AlW7 (space group #10) by DFT (PBEsol) -> atomic volume 16 Å3/atom
MgZnSe2 (space group #166) by DFT-LDA -> atomic volume 19 Å3/atom
AgAsSe2 (space group R-3m), at 2 GPa by DFT (PBEsol) -> atomic volume 20 Å3/atom [experiment: AgAsSe2 (R-3m) at ambient pressure: volume 22.54 Å³/atom (diffraction)]
PdNi6In5 (space group #44), +1% equibiaxial strain in (001) by DFT (PBEsol) -> atomic volume 17 Å3/atom
Pb2ZrSnO6 (space group #123) by DFT (PBE) -> atomic volume 14 Å3/atom
HfTaSi2 (space group #166), uniaxial [11-20] strain of -2% by PET-OMat-S (machine-learned potential) -> atomic volume 18 Å3/atom
half-Heusler LiInGe by DFT-LDA -> atomic volume 20 Å3/atom
Ta2WMo2C5 (space group #156), +1% equibiaxial strain in (0001) by DFT (PBEsol) -> atomic volume 11 Å3/atom